Calculated properties

PET-MAD-S 1.6 (machine-learned potential) predicts that AgInTe2 [No. 123] has an arithmetic mean of the Voigt and Reuss shear moduli of 24.56 GPa, a VRH-averaged elastic modulus E of 63.32 GPa, an energy difference ΔE with respect to the I-42d phase of 145.4 meV/atom, a ν (Hill average) of 0.289, a longitudinal sound speed in the polycrystalline material of 3.373 km s⁻¹ and a transverse elastic wave velocity in the polycrystal of 1.838 km s⁻¹. In the lab, AgInTe2 (I-42d) shows a longitudinal speed of sound of 3.12 km/s (at room temperature, by ultrasonic pulse-echo, on a polycrystal) and a transverse speed of sound of 1.5 km/s (at room temperature, by ultrasonic pulse-echo, on a polycrystal).

SevenNet-0 (machine-learned potential) predicts that ilmenite-type ZnSiO3 [R-3] has an arithmetic mean of the Voigt and Reuss shear moduli of 52.78 GPa, a VRH-averaged elastic modulus E of 144.3 GPa, an energy difference ΔE with respect to the Ibam phase of 120.5 meV/atom and a ν (Hill average) of 0.367.

PET-OMat-S (machine-learned potential) gives Al3PAsSb [No. 156] an arithmetic mean of the Voigt and Reuss shear moduli of 35.52 GPa, a VRH-averaged elastic modulus E of 89.57 GPa, a second-order elastic constant C11 of 112.9 GPa, a second-order elastic constant C12 of 36.98 GPa, a second-order elastic constant C13 of 32.73 GPa and a second-order elastic constant C33 of 131.6 GPa.

PET-MAD-S 1.6 (machine-learned potential) gives ordered NbAs0.25P0.75 [No. 1] an arithmetic mean of the Voigt and Reuss shear moduli of 96.55 GPa, a VRH-averaged elastic modulus E of 242.7 GPa, a maximum zone-centre phonon frequency ω_max of the modelled cell of 384.3 cm⁻¹ and a relative energy vs. C2 ordering of -3.537 meV/atom.

PBE gives rocksalt LiBr an arithmetic mean of the Voigt and Reuss shear moduli of 18.40 GPa, a VRH-averaged elastic modulus E of 44.78 GPa, a ν (Hill average) of 0.217, a longitudinal sound speed in the polycrystalline material of 3.866 km s⁻¹ and a transverse elastic wave velocity in the polycrystal of 2.325 km s⁻¹. Experimentally, it has a shear modulus of 14.7 GPa (rock salt, 300 K, Hill average of single-crystal elastic constants, ultrasonic pulse), a Young's modulus of 37.67 GPa (NaCl structure, polycrystal, 298 K, Voigt-Reuss-Hill average of single-crystal constants, from single-crystal elastic constants), a Poisson's ratio of 0.256 (298 K, isotropic value quoted from compiled elastic data), a longitudinal speed of sound of 3.613 km/s (rock salt, 300 K, Hill average of single-crystal elastic constants, ultrasonic pulse) and a transverse speed of sound of 2.059 km/s (rock salt, 300 K, Hill average of single-crystal elastic constants, ultrasonic pulse).

PBEsol predicts that InB3Sb4 [No. 215] (remark: doubtful) has an arithmetic mean of the Voigt and Reuss shear moduli of 48.42 GPa, a VRH-averaged elastic modulus E of 120.7 GPa, a second-order elastic constant C11 of 131.9 GPa, a second-order elastic constant C12 of 53.04 GPa, a second-order elastic constant C44 of 55.53 GPa and a ν (Hill average) of 0.246.

PBEsol predicts that hexagonal diamond Si [No. 194] has an arithmetic mean of the Voigt and Reuss shear moduli of 60.71 GPa, a VRH-averaged elastic modulus E of 149.8 GPa, a relative energy (diamond lattice taken as zero) of 9.20 meV/atom, a ν (Hill average) of 0.234 and an empirically estimated Vickers hardness of 9.167 GPa. In experiments on Si (Fd-3m), the shear modulus is 66.6 GPa (isotropic aggregate from single-crystal elastic constants), the Young's modulus is 163 GPa and the Poisson's ratio is 0.28 (298 K). In experiments on Si (cubic, Fd-3m), the Knoop hardness is 1150 kgf/mm² (298 K).

SevenNet-l3i5 (machine-learned potential) predicts that TaVCo6 [No. 187] has an arithmetic mean of the Voigt and Reuss shear moduli of 68.40 GPa, a VRH-averaged elastic modulus E of 187.8 GPa, a second-order elastic constant C11 of 345.9 GPa, a second-order elastic constant C12 of 209.8 GPa, a second-order elastic constant C13 of 184.9 GPa and a second-order elastic constant C33 of 366.4 GPa.

PBE gives InAlO3 [No. 155] an arithmetic mean of the Voigt and Reuss shear moduli of 84.44 GPa, a VRH-averaged elastic modulus E of 220.2 GPa, a second-order elastic constant C11 of 331.2 GPa, a second-order elastic constant C12 of 157.4 GPa and a second-order elastic constant C13 of 108.8 GPa.

MACE-MPA-0 (machine-learned potential) gives Zn2LaSbO6 [R-3] an arithmetic mean of the Voigt and Reuss shear moduli of 45.68 GPa, a VRH-averaged elastic modulus E of 122.4 GPa, a second-order elastic constant C11 of 222.7 GPa, a second-order elastic constant C12 of 104.9 GPa, a second-order elastic constant C13 of 83.08 GPa and a second-order elastic constant C33 of 170.7 GPa.

SevenNet-l3i5 (machine-learned potential) gives GaAl2Sb2As [Cm] an arithmetic mean of the Voigt and Reuss shear moduli of 20.56 GPa and a VRH-averaged elastic modulus E of 54.43 GPa.

PET-MAD-S 1.6 (machine-learned potential) predicts that ordered In0.5Ga0.5Se [No. 123] has an arithmetic mean of the Voigt and Reuss shear moduli of 23.32 GPa, a VRH-averaged elastic modulus E of 61.17 GPa, a second-order elastic constant C11 of 85.53 GPa, a second-order elastic constant C12 of 41.10 GPa, a second-order elastic constant C13 of 35.65 GPa and a second-order elastic constant C33 of 90.84 GPa.

PET-OMAD-S (machine-learned potential) predicts that AlMoN2 [No. 166] has an arithmetic mean of the Voigt and Reuss shear moduli of 226.7 GPa, a VRH-averaged elastic modulus E of 546.9 GPa, a second-order elastic constant C11 of 578.0 GPa, a second-order elastic constant C12 of 173.9 GPa, a second-order elastic constant C13 of 155.3 GPa and a second-order elastic constant C33 of 667.8 GPa.

MACE-MPA-0 (machine-learned potential) gives Al3P2As [No. 119] an arithmetic mean of the Voigt and Reuss shear moduli of 42.05 GPa, a VRH-averaged elastic modulus E of 109.7 GPa, a second-order elastic constant C11 of 159.2 GPa, a second-order elastic constant C12 of 44.90 GPa, a second-order elastic constant C13 of 76.20 GPa and a second-order elastic constant C33 of 127.4 GPa.

SevenNet-0 (machine-learned potential) gives Ag3Cu3Sn2 [Amm2] an arithmetic mean of the Voigt and Reuss shear moduli of 13.45 GPa and a VRH-averaged elastic modulus E of 38.44 GPa.

MACE-MPA-0 (machine-learned potential) gives CoAgCu2 [P6/mmm] an arithmetic mean of the Voigt and Reuss shear moduli of 34.37 GPa, a VRH-averaged elastic modulus E of 91.24 GPa, a second-order elastic constant C11 of 158.4 GPa, a second-order elastic constant C12 of 87.93 GPa, a second-order elastic constant C13 of 44.76 GPa and a second-order elastic constant C33 of 134.4 GPa.

PET-OMAD-S (machine-learned potential) predicts that zinc-blende CdSe [F-43m] has an arithmetic mean of the Voigt and Reuss shear moduli of 14.28 GPa, a VRH-averaged elastic modulus E of 39.20 GPa, a second-order elastic constant C11 of 61.79 GPa, a second-order elastic constant C12 of 45.74 GPa, a second-order elastic constant C44 of 21.01 GPa and a ν (Hill average) of 0.372. In experiments on CdSe (F-43m), the Young's modulus is 53 GPa (film, on GaSb (211)B substrate, nanoindentation). In experiments on CdSe (P63mc), the shear modulus is 15 GPa (polycrystal, 298 K) and the Poisson's ratio is 0.37.

MACE-MPA-0+D3(BJ) (machine-learned potential) predicts that ZnSO4 [No. 216] has an arithmetic mean of the Voigt and Reuss shear moduli of 9.34 GPa, a VRH-averaged elastic modulus E of 26.76 GPa, a second-order elastic constant C11 of 73.55 GPa, a second-order elastic constant C12 of 63.34 GPa and a second-order elastic constant C44 of 13.98 GPa.

PET-OMAD-S (machine-learned potential) gives MoNbN2 [No. 187] an arithmetic mean of the Voigt and Reuss shear moduli of 159.0 GPa, a VRH-averaged elastic modulus E of 409.1 GPa, a second-order elastic constant C11 of 509.7 GPa, a second-order elastic constant C12 of 228.8 GPa, a second-order elastic constant C13 of 218.4 GPa and a second-order elastic constant C33 of 525.1 GPa.

MACE-MPA-0 (machine-learned potential) predicts that ordered HgSe0.5Te0.5 [No. 156] has an arithmetic mean of the Voigt and Reuss shear moduli of 13.11 GPa, a VRH-averaged elastic modulus E of 35.18 GPa, a second-order elastic constant C11 of 57.81 GPa, a second-order elastic constant C12 of 33.15 GPa, a second-order elastic constant C13 of 23.54 GPa and a second-order elastic constant C33 of 58.10 GPa.

SevenNet-l3i5 (machine-learned potential) predicts that HfTi2SiO8 [Pmmm] has an arithmetic mean of the Voigt and Reuss shear moduli of 101.5 GPa, a VRH-averaged elastic modulus E of 265.0 GPa, a ν (Hill average) of 0.306, a longitudinal sound speed in the polycrystalline material of 8.064 km s⁻¹, a transverse elastic wave velocity in the polycrystal of 4.265 km s⁻¹ and a Debye temperature derived from elastic moduli of 644.6 K.

rigid-ion Morse (force field) gives Sn2GeSiO8 [No. 10] an arithmetic mean of the Voigt and Reuss shear moduli of 129.2 GPa, a VRH-averaged elastic modulus E of 331.2 GPa, a ν (Hill average) of 0.282, a longitudinal sound speed in the polycrystalline material of 8.265 km s⁻¹, a transverse elastic wave velocity in the polycrystal of 4.554 km s⁻¹ and a Debye temperature derived from elastic moduli of 693.2 K.

MACE-MPA-0 (machine-learned potential) predicts that Cd4S3Te [P3m1] has an arithmetic mean of the Voigt and Reuss shear moduli of 13.13 GPa, a VRH-averaged elastic modulus E of 35.76 GPa, a second-order elastic constant C11 of 59.92 GPa, a second-order elastic constant C12 of 35.94 GPa, a second-order elastic constant C13 of 31.28 GPa and a second-order elastic constant C33 of 72.67 GPa.

PET-OMat-S (machine-learned potential) predicts that Re3MoO12 [No. 65] has an arithmetic mean of the Voigt and Reuss shear moduli of 125.3 GPa, a VRH-averaged elastic modulus E of 317.3 GPa, a ν (Hill average) of 0.266, a longitudinal sound speed in the polycrystalline material of 7.822 km s⁻¹, a transverse elastic wave velocity in the polycrystal of 4.417 km s⁻¹ and a Debye temperature derived from elastic moduli of 611.6 K.

GFN1-xTB (tight binding) gives rocksalt SiC [No. 225] an arithmetic mean of the Voigt and Reuss shear moduli of 203.2 GPa, a VRH-averaged elastic modulus E of 475.1 GPa, a second-order elastic constant C11 of 448.3 GPa, a second-order elastic constant C12 of 135.0 GPa, a second-order elastic constant C44 of 241.8 GPa and a ν (Hill average) of 0.169. Experiment gives SiC (phase not stated) a shear modulus of 170 GPa (polycrystal, 298 K), a Young's modulus of 470 GPa (293 K) and a Poisson's ratio of 0.19 (bulk value).

PBEsol gives w-BN [P63mc] an arithmetic mean of the Voigt and Reuss shear moduli of 388.9 GPa, a VRH-averaged elastic modulus E of 873.1 GPa, a second-order elastic constant C11 of 948.7 GPa, a second-order elastic constant C12 of 139.5 GPa and a second-order elastic constant C13 of 61.73 GPa. Measurements on BN (cubic (c-BN), F-43m) find a shear modulus of 405 GPa. Measurements on BN (α, P63/mmc) find a Young's modulus of 84.83 GPa (ceramic, 298 K, hot-pressed, parallel to pressing direction).

PET-OMat-S (machine-learned potential) predicts that TaMoN2 [No. 187] has an arithmetic mean of the Voigt and Reuss shear moduli of 183.4 GPa, a VRH-averaged elastic modulus E of 469.0 GPa, a second-order elastic constant C11 of 600.9 GPa, a second-order elastic constant C12 of 211.8 GPa, a second-order elastic constant C13 of 221.8 GPa and a second-order elastic constant C33 of 673.2 GPa.

SevenNet-0 (machine-learned potential) gives Cd2SeTe [P3m1] an arithmetic mean of the Voigt and Reuss shear moduli of 9.21 GPa, a VRH-averaged elastic modulus E of 25.48 GPa, a second-order elastic constant C11 of 45.98 GPa, a second-order elastic constant C12 of 30.90 GPa, a second-order elastic constant C13 of 28.71 GPa and a second-order elastic constant C33 of 59.23 GPa.

PET-MAD-S 1.6 (machine-learned potential) gives Sc3Y2AlN6 [No. 156] an arithmetic mean of the Voigt and Reuss shear moduli of 52.53 GPa, a VRH-averaged elastic modulus E of 138.9 GPa, a second-order elastic constant C11 of 185.2 GPa, a second-order elastic constant C12 of 142.9 GPa, a second-order elastic constant C13 of 85.90 GPa and a second-order elastic constant C33 of 183.3 GPa.

PET-OMAD-S+D3(BJ) (machine-learned potential) predicts that ScSbSe3 [No. 160] has an arithmetic mean of the Voigt and Reuss shear moduli of 25.90 GPa, a VRH-averaged elastic modulus E of 64.69 GPa, a second-order elastic constant C11 of 74.00 GPa, a second-order elastic constant C12 of 20.47 GPa, a second-order elastic constant C13 of 29.97 GPa and a second-order elastic constant C33 of 79.19 GPa.

MACE-MPA-0 (machine-learned potential) gives TiNi5 [No. 216] an arithmetic mean of the Voigt and Reuss shear moduli of 87.62 GPa, a VRH-averaged elastic modulus E of 228.3 GPa, a second-order elastic constant C11 of 289.3 GPa, a second-order elastic constant C12 of 144.8 GPa, a second-order elastic constant C44 of 99.67 GPa and a ν (Hill average) of 0.303.

MACE-MPA-0 (machine-learned potential) gives ZrTiO4 [R-3m] an arithmetic mean of the Voigt and Reuss shear moduli of 84.28 GPa, a VRH-averaged elastic modulus E of 226.0 GPa, a second-order elastic constant C11 of 348.9 GPa, a second-order elastic constant C12 of 161.0 GPa, a second-order elastic constant C13 of 207.3 GPa and a second-order elastic constant C33 of 282.9 GPa. Measurements on ZrTiO4 (alloy, Pbcn) find a Young's modulus of 161 GPa (impulse excitation on ceramics of several porosities).